Calculations on cubic Co7 Mn1 (space group Fm-3m, #225) with MEAM (force field) (remark: without LO-TO splitting) yield a maximum zone-center phonon frequency (no LO-TO splitting) of 263 cm⁻¹.

Calculations on Ba2AlNbO6 (space group Fm-3m) with MGGAC (remark: doubtful) yield an effective mass of electrons of 1.08 m_e.

Calculations on orthorhombic C2 Pd1 Tb1 (space group Amm2, #38) (same cell size and shape as TbNiC₂) with DFT-PBEsol yield a total magnetic moment per atom of 1.47 μ_B/atom.

Calculations on trigonal Ga2 Ge2 S5 (space group P-3m1, #164) ((0001) in-plane biaxial strain of -2.4%) with r2SCAN+rVV10 yield a strain component in the direction normal to (0001) of 2.054 %.

Calculations on trigonal Hf3 P4 Sc1 (space group P3m1, #156) with PET-OMAD-S (machine-learned potential) yield an atomic volume of 17.7 Å³ per atom.

Calculations on Nb2Sn3S2Se8 (space group P3m1) with DFT-HSE06 (remark: doubtful: it includes the strain energy of another functional's geometry) yield a formation energy of -0.56 eV/atom.

With DFT (LDA), we obtain for cubic Pu1 Te1 (space group Pm-3m, #221) a C12 of 53.08 GPa, a C44 of 44.96 GPa, a highest spin moment of any atom of 5.456 Bohr magnetons, a ν (Hill average) of 0.274, a polycrystalline longitudinal elastic wave velocity v_l of 3.256 km s⁻¹ and an isotropic aggregate V_S of 1.818 km s⁻¹.

With DFT-HSE06, we obtain for rhombohedral La1 O6 Pb2 Ta1 (space group R-3, #148) a crystallographic density D_x of 8.862 g cm⁻³, a mean distance to the closest neighbouring atom of 2.144 Å, a lattice parameter a of 6.200 Å and a length of lattice vector c of 14.02 Å.

Calculations on Pd4CuNiIn6 (space group I4/mmm) with HSEsol yield an atomic volume of 16.4 Å³ per atom.

Calculations on Li2PbF6 (space group P321) with DFT-PBEsol yield a static dielectric constant ε_0 of 8.5.

With r2SCAN+D3(BJ), we obtain for bismuthinite (Bi₂S₃) (space group Pnma, #62) (under uniaxial strain of -1% in the [001] direction) an effective mass of electrons of 0.50 m_e. In the lab, Bi2S3 (Pnma) shows an electron mass of 0.76 m_e (polycrystal, 3.4e+19 carriers per cm³, 295 K).

With DFT-HSE06, we obtain for monoclinic Cu5 Ir1 Ni1 (space group Cm, #8) (remark: doubtful: it includes the strain energy of another functional's geometry) a formation energy of 0.12 eV/atom.

Calculations on tetragonal Ag1 Cu1 Hg1 Sn1 Te4 (space group I-4, #82) with DFT-PBEsol yield an atomic volume of 31.0 Å³ per atom.

Calculations on L12 PdCu₃ with DFT-HSE06 (remark: doubtful: the k-mesh, or the interpolation on it, may be too coarse) yield a density of electronic states g(E) within roughly 0.2 eV on either side of the Fermi level of 0.278 states/eV per atom and a Fermi velocity averaged over the Fermi surface of 9.323 10⁵ m/s.

Calculations on tetragonal Cu3 Ir1 Mg4 (space group P4/mmm, #123) with r2SCAN+SOC yield a density of electronic states g(E) within roughly 0.2 eV on either side of the Fermi level of 0.383 states/eV per atom.

Calculations on tetragonal Al1 K1 Mg2 Te4 (space group I-42m, #121) with DD-r2SCANH yield a calculated direct gap E_g,dir of 3.180 eV.

With DFT-PBEsol, we obtain for monoclinic Ga2 S1 Se1 Te1 (space group Cm, #8) a formation energy of -0.47 eV/atom.

Calculations on tetragonal Bi1 Er1 Zr1 (space group P4/nmm, #129) (at 6 GPa) with DFT-HSE06 yield an electron spin polarization in an energy window around E_F of -72.90 % and a highest spin moment of any atom of 2.293 Bohr magnetons.

With DFT-r2SCAN, we obtain for wadsleyite (Mg2SiO4) (space group Imma) an atomic volume of 9.6 Å³ per atom. As measured, Mg2SiO4 (Imma) has a volume of 9.63 Å³/atom (diffraction).

With PET-OMat-S (machine-learned potential), we obtain for C15 UAl₂ (under uniaxial strain of +2.4% in the [001] direction) an atomic volume of 19.5 Å³ per atom.

Calculations on SrHfPb2O6 (space group F-43m) with DFT (LDA) (remark: doubtful) yield a directional harmonic mean hole mass ⟨1/m_h*⟩⁻¹ of 1.417 m_e.

With PET-OMat-S (machine-learned potential), we obtain for tetragonal As1 Cr1 Ir5 (space group P4/mmm, #123) an atomic volume of 15.0 Å³ per atom.

With DFT-PBEsol, we obtain for Ni2AuCuIn8 (space group P422) (+1.5% shear strain between [001] and [110]) a density of electronic states g(E) within roughly 0.4 eV on either side of the Fermi level of 0.421 states/eV per atom, an energy difference ΔE with respect to the unstrained lattice of 0.243 meV per atom and a shear stress component of 0.255 GPa.

With DFT-r2SCAN, we obtain for rhombohedral Be3 S6 Se1 Zn4 (space group R3m, #160) a directional harmonic mean hole mass ⟨1/m_h*⟩⁻¹ of 0.557 m_e.

Calculations on monoclinic Bi1 Li1 O2 (space group P2₁/m, #11) with HSE06+D3(BJ) (remark: doubtful: it includes the strain energy of another functional's geometry) yield a formation energy of -1.53 eV/atom.

Calculations on α-B ((11-20)-plane biaxial strain: +2.4%, cell clamped out of plane) with DFT-HSE06 yield a mean distance to the closest neighbouring atom of 1.738 Å, a d_min(B–first shell) of 1.700 Å and a largest B–ligand distance in the first coordination shell of 2.065 Å.

With DFT-r2SCAN, we obtain for BiSbO2Se (space group Cmmm) (-0.75% biaxial strain in the (001) plane) a largest Bi–ligand distance in the first coordination shell of 2.360 Å and a strain component in the direction normal to (001) of 0.389 %.

Calculations on LaIrGa2 (space group Cmcm) with DFT-r2SCAN yield a formation energy of -0.81 eV/atom.

With TASK, we obtain for trigonal Cd1 I6 Pb2 (space group P-31m, #162) an effective mass of electrons of 0.74 m_e.

Calculations on tetragonal Cr1 Fe2 Ru1 (space group P4/mmm, #123) with DFT-PBEsol (remark: doubtful) yield a total magnetic moment per atom of 0.40 μ_B/atom.

Calculations on tetragonal Ca2 O6 Ti1 Zr1 (space group P4/mmm, #123) with evGW0@PBEsol yield a calculated band gap E_g of 3.98 eV.

Calculations on rhombohedral Al1 As3 In4 P2 (space group R3m, #160) with DFT (LDA) (remark: doubtful: the gap is so narrow that the bands may be inverted) yield an effective mass of electrons of 0.03 m_e.